Calculated properties

crystal & space group & system & expt. & theory & remark & calculated smallest valence-to-conduction band gap at the same k-point [eV] \\
\hline
Cd3SeTe2 & P3m1 & pressure: 1.5 GPa & - & SCAN & - & 0.708 \\
antifluorite Na2Se & - & - & - & HSE06@PBE & - & 2.854 \\
γ-MgH2 & - & (001) plane strained biaxially by +2%, remaining dimensions unchanged & - & DFT-PBEsol & - & 3.478 \\
ordered W0.5Mo0.5S2 & R3m & under uniaxial strain of +1.5% in the [1-100] direction & unstrained W0.5Mo0.5S2 (alloy, P63/mmc): smallest direct gap = 1.86 eV (300 K, A exciton transition energy, exciton binding not added) & PBE+D3(BJ) & - & 1.492 \\
HgPbSTe & R3m & - & - & HSEsol & - & 0.761 \\
cubic SrZrO3 & Pm-3m & - & - & DFT-PBE & - & 3.624 \\
Sc2AlN3 & P-3m1 & under uniaxial strain of +0.8% in the [0001] direction & - & GW (G0W0@PBE) & - & 2.924 \\
ordered Sn0.5Ge0.5O2 & P321 & - & - & DFT-PBEsol & - & 2.268 \\
K2AgSbF6 & Fm-3m & - & - & HSE06@PBE & - & 4.251 \\
ordered Zn0.25Cd0.75Se & I-42m & under uniaxial strain of -1.6% in the [110] direction & - & r²SCAN+rVV10+SOC & - & 0.953 \\
La2PbS4 & I-42d & -2.4% biaxial strain in the (110) plane & - & PBE0@PBE & - & 4.003 \\
Ca4P2O & I4/mmm & +3.38% shear strain between [001] and [110] & - & DFT-PBE & - & 1.434 \\
Sb2S3 & C2/m & - & Sb2S3 (Pnma): smallest direct gap = 1.72 eV (single crystal, optical absorption) & PBE+D3(BJ) & - & 0.888 \\
ordered Zn0.75Hg0.25Se & Pm & -1% biaxial strain parallel to (010) & - & HSE06@PBE & - & 1.567 \\
wurtzite BN & - & - & BN (hexagonal (layered), P63/mmc): smallest direct gap = 6.42 eV (film, 300 K, photocurrent excitation spectroscopy) & HSEsol & - & 9.906 \\
YCl3 & P6_3/m & pressure: 2 GPa & - & HSE06@PBE & - & 5.585 \\
Cs2PdI2F4 & C2/m & under uniaxial strain of +1% in the [010] direction & - & DFT-PBEsol & - & 0.597 \\
ScP & P6_3mc & lattice parameters set to InP values & unstrained ScP (Fm-3m): band gap = 1.1 eV & hybrid DFT (HSE06) & - & 2.798 \\
ScNbO4 & P-4m2 & - & ScNbO4 (monoclinic wolframite-type, P2/c): band gap = 4.8 eV (powder, UV-vis diffuse reflectance) & LDA (VWN) & - & 2.164 \\
CdZnSSe & Pmm2 & - & Cd0.5Zn0.5S0.5Se0.5 (wurtzite, P63mc): band gap = 2.45 eV (film, 300 K, optical transmission) & GW (G0W0@PBE) & - & 1.814 \\
GaAlTe2 & - & sheet, -0.8% biaxial strain in its plane & - & PBEsol+SOC & - & 1.982 \\
HfSiO4 & Pmc2_1 & - & - & HSE06@PBE & - & 6.417 \\
ordered RuGe0.25Si0.75 & R3 & under uniaxial strain of +1.5% in the [0001] direction & - & HSE06@PBE & doubtful: the step to a band edge, which was taken from another method's bands, may not hold here & 0.320 \\
tetragonal SrHfO3 & - & under uniaxial strain of +1.5% in the [100] direction & SrHfO3 (Pnma): band gap = 6.1 eV (film, spectroscopic ellipsometry) & r²SCAN+rVV10 & - & 4.534 \\